Crystal  Space group  Case  Method  Result  measured
Nd-Zn compound Nd₆Zn₅  Immm  -  r2SCAN meta-GGA  imaginary part of the interband dielectric function averaged over 800–2500 nm 32.0; average 700–1350 nm optical absorption per particle volume for a small spherical nanoparticle in water 6.3 μm² per μm³; average 400–700 nm optical absorption per particle volume for a small spherical nanoparticle in water 17.9 μm² per μm³  -
LaGeH  Cmcm  -  r2SCAN meta-GGA  ρ_calc 6.34 g/cm3; formation energy with respect to competing phases -104 meV atom⁻¹; cohesive energy 4.28 eV atom⁻¹; N(EF) 0.15 per eV per atom  -
lead tin oxide (Pb₃SnO₈)  P3₂21  -  r2SCAN meta-GGA  magnetic moment 0.00 μ_B/atom  -
Al₄SiC₄  Pnma  temperature: 300, grain: 50  Boltzmann equation in r2SCAN  direction-averaged lattice contribution to the thermal conductivity at room temperature from Boltzmann transport theory at the r2SCAN level 19.07 W m⁻¹ K⁻¹; ⟨Γ/ω⟩ (phonon BTE, r2SCAN, 300 K) 1.71 %; wave-like tunneling fraction of the lattice thermal conductivity at room temperature from the Boltzmann transport equation with r2SCAN 3.81 %; average lattice thermal conductivity at room temperature for a grain size of 50 nm (r2SCAN) 8.8 W m⁻¹ K⁻¹  -
InGa2AlO6  Pna21  -  r2SCAN meta-GGA  calculated EP at the smallest direct gap 0.49 eV  -
Sc8N5  R-3m  -  r2SCAN meta-GGA  mean atomic volume 14.6 Å³ per atom  -
W2Mn3Si  P63/mmc  -  r2SCAN meta-GGA  bulk elastic modulus 253 GPa  -
Ge₅Te₆  C2/c  -  r2SCAN meta-GGA  ρ_calc 5.43 g/cm3; formation energy with respect to competing phases 57 meV atom⁻¹; cohesive energy 3.01 eV atom⁻¹  -
Zr-In-Al compound Zr₃In₂Al  P4/mmm  -  r2SCAN meta-GGA  mean atomic volume 21.0 Å³ per atom  -
Re-Pt compound RePt₂  Immm  -  r2SCAN meta-GGA  mean atomic volume 14.8 Å³ per atom  -
AgGaO2  Pna21  -  HSE06 hybrid DFT  calculated direct gap Eg^dir 1.94 eV; calculated Eg^SOC 1.78 eV  band gap 2.1 eV (β)
Mg-Rh-Sn compound MgRh₂Sn  Fm3̄m  (110) surface  r2SCAN meta-GGA  WF 4.49 eV  -
Ga₂CS  I4̄2d  -  r2SCAN with the gap of HSE06, with independent particles  maximum refractive index over all polarization directions at a wavelength of 1550 nm 2.67  -
gallium tantalum bromide (GaTaBr₈)  Cmcm  (111) surface  r2SCAN meta-GGA  ionization potential 7.32 eV  -
strontium rhodium oxide (Sr₂RhO₃)  Immm  -  r2SCAN meta-GGA  magnetic moment 0.00 μ_B/atom  -
cadmium beryllium sulfide (Cd₃BeS₄)  I4̄2m  -  DD-RSH-CAM with spin-orbit coupling  calculated DD-RSH-CAM Eg(min. direct) − Eg(fundamental) 0.00 eV  -
rock-salt PbSe  -  -  r2SCAN meta-GGA  calculated Eg 0.66 eV  band gap 0.26 eV (halite, 298 K)
cesium neodymium mercury selenide (CsNdHgSe₃)  Cmcm  -  HSE06 hybrid DFT  DIBL of the nFET 83 mV/V; channel electron mobility in the transport direction 55.8 cm² V⁻¹ s⁻¹; polar optical phonon scattering rate of channel electrons 131.1 per ps; NMOS subthreshold slope 75 mV per decade  -
AsSe₂  C2  gap: own, wavelength: 589, thickness: 500  r2SCAN meta-GGA  calculated blueshift of the optical absorption onset from the electronic band gap 0.26 eV; calculated EP at the smallest direct gap 0.47 eV; n at 589 nm 3.20; optical anisotropy Δn (589 nm) 0.719  -
lanthanum scandium zirconium selenide (LaSc₃ZrSe₈)  R3̄m  -  a learned potential, at 300 K with vibrations, on a structure that the potential relaxed and DFT didn't  volume at room temperature from a machine-learned potential including vibrational effects 27.14 Å³ per atom  -
scheelite-type CaSeO₄  -  -  r2SCAN+rVV10  calculated Eg 4.46 eV  -
KPbBP2O8  Cc  -  HSE06 hybrid DFT  calculated Eg 6.13 eV  -
yttrium hafnium nitride (YHf₂N₃)  I4/mmm  (112) surface  r2SCAN meta-GGA  surface formation energy 1.74 J m⁻²  -
iron cobalt boride (FeCoB)  Fmmm  -  r2SCAN meta-GGA  bulk elastic modulus 264 GPa  -
strontium lanthanum iron oxide (SrLaFeO₄)  I4mm  -  HSE06 with independent particles  Vd (HSE06 bands) 25.4; ion-clamped IPA dielectric constant computed on HSE06 bands 4.21; absorption coefficient α at λ = 193 nm from the HSE06 band structure 48.17 per μm  -
SiTeS  P2₁/c  -  HSE06 hybrid DFT  calculated direct gap Eg^dir 2.38 eV  -
Ti₂GeC MAX phase  P6₃/mmc  -  r2SCAN meta-GGA  bulk elastic modulus 166 GPa  bulk modulus 211 GPa (298 K, compression)
lanthanum tin oxide (La₂SnO₅)  Pnma  (216) surface  r2SCAN meta-GGA  surface formation energy 0.91 J m⁻²  -
SrPbO2  C2/c  -  r2SCAN+rVV10  ΔEf -2.14 eV atom⁻¹  -
Zr-Ag-Zn compound Zr₃Ag₄Zn₂  Cccm  -  r2SCAN meta-GGA  ρ_calc 8.62 g/cm3; formation energy with respect to competing phases 24 meV atom⁻¹; cohesive energy 3.65 eV atom⁻¹; N(EF) 0.33 per eV per atom  -
SnSi3O8  P3221  -  r2SCAN meta-GGA  mean atomic volume 13.8 Å³ per atom  -
tetragonal TaO(PO₄)  -  -  r2SCAN meta-GGA  mean atomic volume 11.9 Å³ per atom  TaO(PO4) (P21/c): volume 14.08 Å³/atom (diffraction)